{"compound": "lithium antimonide (Li3Sb)", "space_group": "Pm-3m", "system": "(111) surface plane, 7.1 Å film", "method": "DFT-LDA", "surface energy [J/m²]": 0.50}
{"compound": "SnMnGe", "space_group": "P4/nmm", "system": "(100) surface plane, 8.6 Å film", "method": "GGA-PBE", "remark": "not the ground state", "mean distance to the nearest neighbour [Å]": 2.537, "distance between the film's outermost nuclei [Å]": 6.895, "shortest distance between two atoms [Å]": 2.405}
{"compound": "MoTiLa2N4", "space_group": "P-6m2", "system": "neutral interstitial C atom (C_i), 32-atom cell, from the pure elements", "method": "GGA-PBEsol", "formation energy [eV]": 3.20}
{"compound": "InGa3Se3S", "space_group": "P3m1", "system": "Hg substituting for In, 1 in 4", "method": "vdW-DF", "remark": "doubtful: a missing or small moment may come from starting with too little spin, or none", "net spin moment of the cell [μB]": 0.000, "largest spin moment on one atom [μB]": 0.000}
{"compound": "zinc telluride (ZnTe)", "system": "(10-10) surface slab, about 7 Å thick", "method": "AM05", "electron affinity [eV]": 3.33}
{"compound": "Ga2Al2As3Sb", "space_group": "R3m", "method": "PET-MAD-S 1.6 (machine-learned potential)", "formation energy [eV per atom]": -0.45}
{"compound": "Hf3Sn2GeSi2O16", "space_group": "Pmm2", "method": "GGA-PBE", "electron effective mass [electron masses]": 0.34}
{"compound": "zinc(II) selenide (ZnSe)", "system": "(110) surface slab, about 8 Å thick, with Te for the outermost Se", "method": "PBE0@PBE", "electron affinity [eV]": 2.70}
{"compound": "Nb3CrS6", "space_group": "P6322", "system": "neutral interstitial N atom (N_i), 40-atom cell, from the pure elements", "method": "SevenNet-l3i5 (machine-learned potential)", "formation energy [eV]": 2.30}
{"compound": "CsRbPtCl6", "space_group": "F-43m", "method": "MACE-MPA-0 (machine-learned potential)", "energy of mixing from Cs2PtCl6 and Rb2PtCl6 in the Fm-3m structure [meV/atom]": 2.220}
{"compound": "Cd2Zn2SSeTe2", "space_group": "Pm", "method": "GGA-PBEsol", "formation energy [eV per atom]": -0.47}
{"compound": "PdTa2Se5", "system": "neutral Pd-on-Se antisite (next to 2 Pd and 2 Ta) in a sheet, 32-atom cell", "method": "GGA-PBEsol", "height between the outermost atoms [Å]": 4.862, "mean outward shift of the defect site's first shell of neighbours [Å]": 0.088, "largest shift of a host atom [Å]": 0.183}
{"compound": "Zn2CdMgO4", "space_group": "Pm", "system": "substitutional Li on the Zn site (Li_Zn) (site 2 of 2), 1 in 8", "method": "PBE+D3(BJ)", "remark": "doubtful", "net spin moment of the cell [μB]": 0.001, "largest spin moment on one atom [μB]": 0.000}
{"compound": "B2 LiMg", "space_group": "Pm-3m", "method": "r²SCAN", "volume [Å³ per atom]": 20.1}
{"compound": "In2CuPS2", "space_group": "I-4m2", "system": "(100) surface plane, 6.0 Å film", "method": "GGA-PBEsol", "surface energy [J/m²]": 0.66}
{"compound": "GeTiO3", "system": "substitutional Sb on the Ge site (Sb_Ge) in a sheet, 1 in 6", "method": "GGA-PBEsol", "calculated widest gap near the Fermi level [eV]": 1.629, "calculated gap between filled and empty levels [eV]": 0.075}
{"compound": "Al2AsSb", "space_group": "P3m1", "method": "MS2", "remark": "doubtful: it includes the strain energy of another functional's geometry", "formation energy [eV per atom]": -0.36}
{"compound": "HfGeO4", "space_group": "Cmmm", "system": "neutral Hf vacancy, 48-atom cell", "method": "GGA-PBE", "largest spin moment on one atom [μB]": 0.436}
{"compound": "GaAlInP3", "space_group": "P3m1", "system": "Zn substituting for Al, 1 in 4", "method": "GGA-PBEsol", "substitution energy [eV]": 1.23}
{"compound": "rocksalt strontium selenide", "space_group": "Fm-3m", "system": "(110) surface plane, 15.4 Å film", "method": "GGA-PBEsol", "surface energy [J/m²]": 0.80}
{"compound": "Ga4Sb3P", "space_group": "P-43m", "method": "LAK", "formation energy [eV per atom]": -0.30}
{"compound": "sulphur (S)", "space_group": "Pm-3m", "system": "(11-20) surface plane, 5.3 Å film", "method": "PBEsol+D3(BJ)", "remark": "doubtful: it includes the strain energy of another functional's geometry", "surface energy [J/m²]": 0.56}
{"compound": "Ga2ZnP2I2", "system": "two-dimensional structure", "method": "GGA-PBE", "remark": "doubtful", "ionization energy [eV]": 5.51}
{"compound": "Al2CTe", "space_group": "R3m", "system": "(11-20) surface, 7.2 Å film", "method": "GGA-PBEsol", "surface energy [J/m²]": 0.60}
{"compound": "FePd", "space_group": "R-3m", "method": "MEAM (force field)", "elastic constant C44 [GPa]": 30.84}
{"compound": "Nb2VTaHf4N8", "space_group": "Fmm2", "method": "MACE-MPA-0 (machine-learned potential)", "volume [Å³ per atom]": 11.0}
{"compound": "PtCo2Fe3", "space_group": "P2/m", "system": "substitutional Ni on the Co site (Ni_Co) (14-fold site), 25% Ni", "method": "WC", "density of states within about 0.4 eV of the Fermi level [states/eV per atom]": 0.885, "spin polarisation near the Fermi level [%]": -44.40, "net spin moment of the cell [μB]": 22.61, "largest spin moment on one atom [μB]": 2.804}
{"compound": "AlGaO3", "space_group": "R32", "system": "neutral Ga vacancy defect (Vac_Ga), 40-atom cell", "method": "r²SCAN", "net spin moment of the cell [μB]": 3, "largest spin moment on one atom [μB]": 0.552}
{"compound": "Ge2N2O", "space_group": "Cm", "system": "P substituting for O, 1 in 6", "method": "GGA-PBEsol", "net spin moment of the cell [μB]": 1, "largest spin moment on one atom [μB]": 0.296}
{"compound": "LaBN2", "space_group": "P-1", "method": "GGA-PBEsol", "lattice constant a [Å]": 6.556, "lattice constant b [Å]": 6.834, "lattice constant c [Å]": 7.761, "expt.": "a = 6.613, b = 6.87, c = 7.798 Å (diffraction, on the paper's own axes)"}
{"compound": "In2CuAu", "space_group": "P-3m1", "system": "(10-10) surface plane, 3.6 Å film", "method": "PET-OMat-S (machine-learned potential)", "surface energy [J/m²]": 0.58}
{"compound": "Ga2ScN3", "space_group": "Cmc21", "method": "GGA-PBEsol", "mean distance from Sc to its 4 nearest neighbours [Å]": 2.095}